Compound, Space group, Theory, Result, lab value
CrTeSe, P3m1, HSE06, calculated band gap Eg 0.00 eV, -
Cs5TaO4Cl2, Amm2, r²SCAN+rVV10, energy above hull (E_hull) 62 meV atom⁻¹; crystal binding energy relative to isolated atoms 4.56 eV/atom; density 4.64 g/cc; spin-orbit-corrected formation energy per atom -2.370 eV/atom, -
CaCuP4O12, C2/c, HSE06, calculated band gap Eg 4.15 eV, -
LaRuC2, Amm2, r2SCAN, "Drude plasma energy ħΩ_p 3.52 eV; root-mean-square Fermi velocity 4.50 ×10⁵ m/s; ρ·λ 18.6 ×10⁻¹⁶ Ω m²; plasma frequency along the direction where it is lowest 0.97 eV; ωp,max 4.59 eV; product of bulk resistivity and mean free path (ρ0λ) along the optimal axis 11.1 ×10⁻¹⁶ Ω m²", -
La3MgRh8, R3m, r2SCAN, D(EF) 0.62 per eV per atom, -
YTa(PO4)2(SO4), Cc, r2SCAN, main component Vzz of the EFG tensor at Y 10.7 ×10²¹ V/m²; yttrium electric field gradient (EFG) asymmetry parameter 0.38; main component Vzz of the EFG tensor at Ta -21.8 ×10²¹ V/m²; tantalum electric field gradient (EFG) asymmetry parameter 0.48; magnitude of CQ(Ta) 1668 MHz; position of the highest-frequency peak in the tantalum NQR spectrum 349 MHz, -
Co2Ni3Cu, P4/mmm, r2SCAN, resistivity–mean free path product along the worst axis 8.78 ×10⁻¹⁶ Ω m²; transport spin polarisation 50 %, -
KOsOBr4, C2/m, r²SCAN+rVV10, single-crystal elastic constant C46 -3.4 GPa, -
tetragonal Rb2TeBr6, -, r²SCAN+rVV10, band gap pressure coefficient -143 meV/GPa; calculated V(dE_g/dV) 2.33 eV; calculated slope of the minimum direct gap vs. ln(V/V0) 1.23 eV; modulus of hydrostatic compression 16.3 GPa, "Rb2TeBr6 (Fm-3m): bulk modulus = 15.2 GPa (by x-ray diffraction under pressure, on a powder)"
Cu3ZnW4O16, P1, r2SCAN, hole effective mass at 8 degrees from the crystallographic a direction 2.4 m_0; hole mass mh at 7 degrees from [1−1−1] 19 m_0, -
Cs3AgMg2Br8, P-3m1, r²SCAN+rVV10, m*_DOS (electrons) 0.42 m_0; effective density of states in the conduction band at 300 K 6.7e+18 cm^-3; energy difference between the first and second conduction bands 1.58 eV; effective mass of holes 4.5 m_0; hole DOS mass mdh 9.8 m_0; VB effective density of states at 300 K 7.7e+20 cm^-3, -
Pt2Cu5Au2, C2/m, r2SCAN, calculated band gap including spin-orbit coupling 0.00 eV, -